PET-OMat-S (machine-learned potential) predicts that hexagonal HfVN₂ in P6̄m2, no. 187 has an average volume per atom of 12 Å³/atom.
In experiments on As (Cmce), the volume is 22.43 Å³/atom (diffraction). r2SCAN+rVV10 gives orthorhombic arsenic in Cmce, no. 64 (remark: doubtful: it relaxed to a cell whose proportions differ from the given one's by over 8%) an average volume per atom of 24 Å³/atom.
DFT (PBEsol) predicts that orthorhombic TiNbGe₂Si₂ in F222, no. 22 has an average volume per atom of 15 Å³/atom.
PBE+U gives tetragonal Ba₂NiO₃F in P4/nmm, no. 129 an average volume per atom of 16 Å³/atom.
r2SCAN+D3(BJ) gives Pt4S3Se5 in P3m1 (-2.4% biaxial strain in the (0001) plane) an average volume per atom of 20 Å³/atom.
SevenNet-0 (machine-learned potential) predicts that orthorhombic Ba₃Ti₂SnO₉ in Cmmm, no. 65 ((010)-plane biaxial strain: +1.5%) has an average volume per atom of 14 Å³/atom.
PBE+D3(BJ) predicts that CdI2-type hafnium disulfide has an average volume per atom of 22 Å³/atom.
Experimentally, unstrained RuAl (Pm-3m) has a volume of 13.39 Å³/atom (diffraction). AM05 gives B2 ruthenium aluminide in Pm3̄m, no. 221 ((111)-plane biaxial strain: +0.75%) an average volume per atom of 13 Å³/atom.
SevenNet-0 (machine-learned potential) gives rhombohedral Ru₃Co₂Ga₅ in R3̄m, no. 166 an average volume per atom of 13 Å³/atom.
As measured, unstrained LiCrS2 (P-3m1) has a volume of 15.57 Å³/atom (diffraction). MACE-MPA-0 (machine-learned potential) gives monoclinic LiCrS₂ in C2/m, no. 12 (ε_[001] = +1%, uniaxial) an average volume per atom of 16 Å³/atom.
In experiments on CaCu2Si2 (I4/mmm), the volume is 16.32 Å³/atom (diffraction). DFT-LDA gives tetragonal CaCu₂Si₂ in I4/mmm, no. 139 an average volume per atom of 15 Å³/atom.
DFT-LDA predicts that NbP in I41md has an average volume per atom of 15 Å³/atom.
MACE-MPA-0 (machine-learned potential) predicts that monoclinic PtPdNi₂Si₄ in Pm, no. 6 has an average volume per atom of 14 Å³/atom.
SevenNet-l3i5 (machine-learned potential) gives monoclinic CoPt₃Ni₂ in C2/m, no. 12 ((001)-plane biaxial strain: +0.75%) an average volume per atom of 14 Å³/atom.
DFT (PBE) predicts that LaAuTi2O6 in P4/mmm has an average volume per atom of 12 Å³/atom.
SevenNet-l3i5 (machine-learned potential) gives monoclinic Sc₂CoIrO₆ in C2/m, no. 12 (remark: doubtful: it relaxed to a cell whose proportions differ from the given one's by over 8%) an average volume per atom of 12 Å³/atom.
r2SCAN+SOC gives orthorhombic W₃Mo₃PtAg in Pmmm, no. 47 an average volume per atom of 16 Å³/atom.
Experimentally, BaMnO3 (P63/mmc) has a volume of 13.54 Å³/atom (diffraction). PET-OMat-S (machine-learned potential) predicts that 2H-barium manganite in P6₃/mmc, no. 194 has an average volume per atom of 14 Å³/atom.
DFT-LDA gives tetragonal Ba₂ScGaO₄F₂ in I4/mmm, no. 139 ((110)-plane biaxial strain: -0.5%) an average volume per atom of 13 Å³/atom.
DFT (r2SCAN) gives orthorhombic Ta₃CP₂ in Amm2, no. 38 an average volume per atom of 16 Å³/atom.
DFT (r2SCAN) gives tetragonal HfZrNbN₃ in I4mm, no. 107 ((110)-plane biaxial strain: +2%) an average volume per atom of 12 Å³/atom.
In the lab, unstrained FeCO3 (R-3c) shows a volume of 9.75 Å³/atom (diffraction). DFT (r2SCAN) predicts that siderite (FeCO3) in R-3c (+3% uniaxial strain along [1-100]) has an average volume per atom of 10 Å³/atom.
In the lab, SrIn2S4 (Fddd) shows a volume of 25.66 Å³/atom (diffraction). PET-OMat-S (machine-learned potential) predicts that orthorhombic strontium indium sulfide in Cccm, no. 66 has an average volume per atom of 27 Å³/atom.
SevenNet-l3i5 (machine-learned potential) predicts that trigonal Au₂CuSn₃ in P3̄m1, no. 164 has an average volume per atom of 22 Å³/atom.
PET-OMat-S (machine-learned potential) gives orthorhombic AuGa₄ in Ccce, no. 68 an average volume per atom of 19 Å³/atom.
DFT (r2SCAN) predicts that monoclinic Ti₃V₃C₂N₄ in C2/m, no. 12 ((001)-plane biaxial strain: +2.4%) has an average volume per atom of 10 Å³/atom.
DFT-LDA predicts that tetragonal Ge₂SSe in P4/mmm, no. 123 (pressurized to 2 GPa) has an average volume per atom of 19 Å³/atom.
MACE-MPA-0+D3(BJ) (machine-learned potential) gives orthorhombic ScPb₂NbO₆ in Pmm2, no. 25 (ε_[010] = +1%, uniaxial) an average volume per atom of 14 Å³/atom.
DFT (PBE) gives ScY3O6 in P-3m1 an average volume per atom of 15 Å³/atom.
DFT (PBEsol) gives NbTi3Ge4 in Pmmm an average volume per atom of 16 Å³/atom.
DFT (PBEsol) gives rhombohedral In₃GaSb₄ in R3m, no. 160 an average volume per atom of 33 Å³/atom.
r2SCAN+D3(BJ) predicts that orthorhombic NbW₂ReS₈ in Pmm2, no. 25 ((010)-plane biaxial strain: -2.4%) has an average volume per atom of 17 Å³/atom.